Computed values

compound	space group	case	measured	theory	remark	computed band gap [eV]
Ca6Pb2NF	Fm-3m, #225	-	-	B3PW91	-	1.01
Ti2Ge5C7	R3m, #160	under biaxial strain of +1.2% in the (0001) plane	-	r²SCAN0	-	2.33
Mg2Bi2S4IBr	Cm, #8	-	-	DFT-HSE06	-	2.86
LiScPb2O6	R3, #146	-	-	DD-RSH-CAM+SOC	-	2.87
Ta2ZrSi3C6	P3m1, #156	-	-	DFT-r2SCAN	-	0.00
Mg3GeC2N6	C2/m, #12	-	-	HLE17	-	2.74
PbTa2O6	P4/mmm	+0.75% uniaxial strain along [001]	-	r²SCAN0	-	4.33
K2RhO2F	P-3m1	-	-	r²SCAN+D3(BJ)	-	1.77
Ir3Au	Cmmm, #65	-	-	DFT-HSE06	-	0.00
Cd2ZnSe3	Cm	-	Cd2ZnSe3 (alloy, P63mc): band gap = 1.99 eV (295 K, photoluminescence)	DFT-HSE06	-	1.58
YZrIn2	Fm-3m, #225	-	-	DFT-HSE06	-	0.00
AgF2H	P63/mmc, #194	-	-	DFT-HSE06	-	3.60
NbTi2RuN4	P3m1	-	-	DFT-r2SCAN	-	0.00
Mg2ZnO3	P3m1, #156	3 GPa	-	DFT-HSE06	-	3.69
CoSnO3	R-3, #148	-	-	DFT-HSE06	-	2.67
Al2NP	P-4m2, #115	-0.8% strain applied along the [100] axis	-	DFT (LDA)	-	0.00
orthorhombic BaTiO3	-	applied [010]–[001] shear of +3%	unstrained BaTiO3 (P4mm): band gap = 3.4 eV (bulk)	optPBE-vdW	-	2.07
Al2Se3	Cc, #9	-	band gap = 3.1 eV	DFT-HSE06	-	2.90
VTe2	P-6m2	+1% biaxial strain in the (0001) plane	-	DFT (LDA)	-	0.00
HgCd3SeTe3	R3m	-	-	N12	-	0.00
TiSiO4	I-4m2, #119	-	-	DFT (LDA)	-	2.17
K2MnH5	P4/mmm, #123	-	-	optB86b-vdW	not the ground state	0.00
LaSeF	P4/nmm, #129	at the lattice parameters of LaSF	unstrained LaSeF (P4/nmm): band gap = 2.3 eV (powder, diffuse reflectance)	DFT-HSE06	-	1.80
Hf8Rh2AgAu	I4/mmm, #139	-3% equibiaxial strain in (110), other strain components zero	-	DFT-HSE06	-	0.00